Relaxed structures from a DFT study of AlSb (F-43m) with Si on 6.25% of the Sb sites (1.1×10²¹ cm⁻³); periodic array of neutral dopants, at the undoped r2SCAN+rVV10 lattice

They can include metastable forms, forms that only their symmetry keeps from distorting, and reference structures, such as a clean host or a free molecule. Many lattices were held, and may come from another functional.

A doped cell (Al16SiSb15), relaxed in r2SCAN on the undoped crystal's lattice:
{"group": "I-43m", "cell": {"a": 12.316}, "sites": [["Al", "8c", 0.1153, 0.1153, 0.8847], ["Al", "24g", 0.1256, 0.374, 0.626], ["Sb", "6b", 0, 0, 0.5], ["Sb", "24g", 0.0012, 0.2478, 0.7522], ["Si", "2a", 0, 0, 0]]}
